DFT results

We ran PBEsol on Zn₂HfGeO₆ (R3, #146) and found that its volume per atom is 10 Å^3/atom.

When SiO₂ (Fd3̄m, #227) (ε_biax = +1% in the (111) plane) is calculated with PBEsol, the calculated direct band gap is 5.399 eV. Experiment gives unstrained SiO2 (P42/mnm) an optical gap of 8.75 eV (single crystal, 290 K, optical absorption threshold).

When InAlPAs (R3m, #160) is calculated with LDA, the lattice parameter a is 4.039 Å, the cell parameter along the c axis is 19.90 Å, the mass per unit volume is 4.390 g/cm^3 and the ⟨dNN⟩ is 2.450 Å.

When YHf₂Ta (Pmm2, #25) is calculated with PBE, the density of states within about 0.2 eV of the Fermi energy is 0.967 states/eV per atom.

When vacancy-ordered double perovskite Rb₂SnBr₆ is calculated with PET-OMAD-S (machine-learned potential), the formation enthalpy is -1.3 eV atom⁻¹.

We ran PET-OMAD-S (machine-learned potential) on 4H-SiC (P6₃mc, #186) (+1% [0001] uniaxial strain) and found that its volume per atom is 10 Å^3/atom. Measurements on unstrained SiC (R3m) find a volume of 10.35 Å³/atom (diffraction).

We ran PBE on TiSSe (P3̄m1, #164) (remark: doubtful: it includes the strain energy of another functional's geometry) and found that its formation enthalpy is -1.1 eV atom⁻¹.

We ran PBE on ThCr2Si2-type BaRu2As2 (I4/mmm) (remark: without LO-TO splitting) and found that its highest Γ-point phonon frequency is 267 cm-1.